Computed values

ErCsS₂ (space group R-3m, #166) / HSE06 hybrid DFT / calculated electronic band gap 2.99 eV
Zn₄HfAg (space group P6/mmm, #191) / DFT (PBEsol) / calculated electronic band gap 0.00 eV
K₂Cs₂OI₂ (space group I4/mmm, #139) / HSE06 hybrid DFT / calculated electronic band gap 2.63 eV
VYOSe₂ (space group C2/m, #12), at 10 GPa / PBEsol+DMFT / calculated electronic band gap 0.00 eV
YScO2S (space group P4mm) / TASK / calculated electronic band gap 4.55 eV
CuCs₃F₆ (space group P-1, #2), at 6 GPa / r²SCAN+D3(BJ)-ATM / calculated electronic band gap 1.90 eV
ZrVPb (space group I4/mmm), on the lattice of ZrVSb / HSE06 hybrid DFT / calculated electronic band gap 0.00 eV
La2Ni2GeAs (space group P-6m2) / HSE06 hybrid DFT / calculated electronic band gap 0.00 eV
Cu₃PS₄ (space group P-43m, #215), on the lattice of Cu3PSe4 / DFT (PBEsol) / calculated electronic band gap 0.00 eV
GaIn₃O₆ (space group Cmc2₁, #36), at 12 GPa / DFT-LDA / calculated electronic band gap 1.00 eV
SnS₂ (space group I4/mcm, #140) / r2SCAN meta-GGA / calculated electronic band gap 0.00 eV [experiment: SnS2 (P-3m1): band gap = 2.2 eV (n-type)]
Sn₇C (space group P-43m, #215), +4.5% shear strain between [001] and [110] / r²SCAN+rVV10 / calculated electronic band gap 0.00 eV
BiAuNaRb (space group Ama2, #40) / r2SCAN meta-GGA / calculated electronic band gap 0.94 eV
Y₄Ba₃O₉ (space group R3, #146) / evGW0@PBEsol / calculated electronic band gap 5.07 eV [experiment: band gap = 5.59 eV (powder, diffuse reflectance)]
VSnS₄ (space group R3m, #160) / HSE06+D3(BJ) / calculated electronic band gap 0.00 eV
PbMg4SeTe4 (space group I4/mmm), at 4 GPa / HSE06 hybrid DFT / calculated electronic band gap 0.85 eV